DFT results

Fm-3m NaCl(110) on P63/mmc AgAlO2(10-10) by r²SCAN+rVV10 -> work of separation 0.376 J/m², shortest distance across 2.34 Å, interface dipole -1.28 eV
full-Heusler Co2FeAl by r²SCAN -> shear modulus 120 GPa, Young's modulus 302 GPa
Ti3W2B4 [#71] by r²SCAN -> formation energy -0.8 eV/atom
monolayer MoTe2 in contact with 1T-TaS2 by r²SCAN+rVV10 -> unrelaxed work of separation 0.319 J/m², spacing 3.47 Å, work function of the contact 5.19 eV, change of vacuum level on adding the sheet -0.322 eV
cubic LaS (100)/tetragonal TiAlN2 (001) [rock salt (100)] interface by r²SCAN+rVV10 -> work of separation 1.27 J/m², shortest distance across 2.81 Å, contact potential 0.440 eV
P21 HfZrO4(001) [ferroelectric hafnia (100)] on P41212 SiO2(001) by r²SCAN+rVV10 with HSE06 band edges -> valence offset (film less substrate) 1.61 eV, conduction offset (film less substrate) -0.225 eV
Ta(110) on ZrO2(001) (tetragonal zirconia structure) by r²SCAN+rVV10 (remark: this method failed a lab check: a work of adhesion's change between two substrates) -> work of separation 2.72 J/m², work of adhesion (at most twice the metal's surface energy) 2.72 J/m², contact angle 92.8 degrees
film of cubic ZrO2 (110) on orthorhombic perovskite BaTiO3 (010) by r²SCAN+rVV10 with HSE06 band edges -> valence offset (film less substrate) -0.102 eV, conduction offset (film less substrate) 1.38 eV
GeBi2Te4/phosphorene bilayer by r²SCAN+rVV10 -> binding energy 17.2 meV/Å², spacing 3.51 Å, interface dipole -0.0663 eV
hexagonal Ti2AlC (0001)/cubic C (110) interface, fit 4 by r²SCAN+rVV10 (remark: this method failed a lab check: work of separation) -> work of separation 6.25 J/m²
CuInTiTe3 [#11] by r²SCAN -> bulk modulus 32 GPa
Fm-3m CaF2(111) on R-3m Sb2Te3(0001), fit 2 by r²SCAN+rVV10 with HSE06 band edges -> valence offset (film less substrate) -5.01 eV, conduction offset (film less substrate) 4.27 eV
Sc5Co2Bi [#123] by r²SCAN+rVV10 -> density 5.82 g/cm³, energy above competing phases 15 meV/atom, cohesive energy 4.59 eV/atom, states at Fermi level 0.36 per eV per atom
GaAs0.125Sb0.875/In0.0625Al0.9375As on AlAs0.55Sb0.45(001) by HSE06 with spin–orbit coupling -> electron barrier from the first layer into the second -0.148 eV, hole barrier from the first layer into the second 1.14 eV, calculated first layer's gap 0.656 eV, calculated second layer's gap 1.65 eV
MoSe2/PtSSe bilayer by r²SCAN+rVV10 with HSE06 band edges -> electron barrier from the lower sheet into the upper 0.0374 eV
MgIn2GeN4 [#121] by HSE06 -> calculated least direct gap 1.95 eV, calculated band gap with spin-orbit coupling 1.94 eV
PbHg3CdZn4Sn3O16 [P1] by derived from HSE06 and from an estimate of the branch point (r²SCAN) -> shifted height of the branch point above the conduction-band bottom 1.170 eV
α-Co2Si (101)/monoclinic TaAs2 (20-1) interface by r²SCAN+rVV10 -> work of separation 3.27 J/m², shortest distance across 2.24 Å, contact potential -0.212 eV
P-3m1 La2O2S(0001) on Ia-3 Y2O3(110) by r²SCAN+rVV10 -> work of separation 1.22 J/m², shortest distance across 2.19 Å, interface dipole 0.601 eV
Ba7SrPb4Ti4O24 [#25] by HSE06 -> calculated band gap with spin-orbit coupling 1.05 eV
film of antifluorite Rh2P (110) on orthorhombic AlGaN2 (100) [wurtzite (11-20)] by r²SCAN+rVV10 with HSE06 band edges (remark: this method failed a lab check: a barrier's change between two metals on one substrate) -> electron barrier 2.25 eV, hole barrier 2.13 eV
α-CaF2 (110)/rhombohedral RbLaO2 (10-14) interface, fit 2 by r²SCAN+rVV10 -> work of separation 0.941 J/m², shortest distance across 2.34 Å, interface dipole 0.906 eV
alpha-ZrSi [Pnma] by r²SCAN -> volume 18 Å³/atom; vs measured: volume = 17.41 Å³/atom (diffraction)
Pm-3m LaAlO3(110) on F-43m CdTe(110) by r²SCAN+rVV10 -> work of separation 0.441 J/m², shortest distance across 2.22 Å, interface dipole -0.738 eV
Au on Si(001) by r²SCAN with HSE06 band edges -> electron barrier 0.733 eV, hole barrier 0.386 eV; vs measured: Au on Si: Schottky barrier for electrons = 0.81 eV ((111) face, n-type), Schottky barrier for holes = 0.34 eV (typical value, p-type)
film of cubic CdS (110) on orthorhombic Ba3P4 (110) by r²SCAN+rVV10 with HSE06 band edges -> valence offset (film less substrate) -1.88 eV, conduction offset (film less substrate) -0.841 eV
R-3m SrCN2(01-12) on Pm-3m SrZrO3(100) by r²SCAN+rVV10 -> work of separation 1.39 J/m², shortest distance across 2.29 Å, interface dipole -0.120 eV
film of zircon-type ZrSiO4 (100) on monoclinic PbTi3O7 (001) by r²SCAN+rVV10 with HSE06 band edges -> valence offset (film less substrate) -1.42 eV, conduction offset (film less substrate) 1.79 eV
film of cubic CsF (100) on tetragonal Ba3In2O6 (001) by r²SCAN+rVV10 with HSE06 band edges -> valence offset (film less substrate) -2.77 eV, conduction offset (film less substrate) 2.46 eV
film of tetragonal FePt (001) on cubic KCl (100) by r²SCAN+rVV10 with HSE06 band edges (remark: this method failed a lab check: a barrier's change between two metals on one substrate) -> electron barrier 3.18 eV, hole barrier 3.41 eV
junction between InxGa1−xN (x = 0.25) and InxAl1−xN (x = 0.0625), strained to In0.08Ga0.92N (0001) by HSE06 with spin–orbit coupling (remark: this method failed a lab check: barrier for holes) -> hole barrier from the first layer into the second 0.657 eV
Rh (111) on ZnWO4 (010) by r²SCAN+rVV10 -> spacing 2.00 Å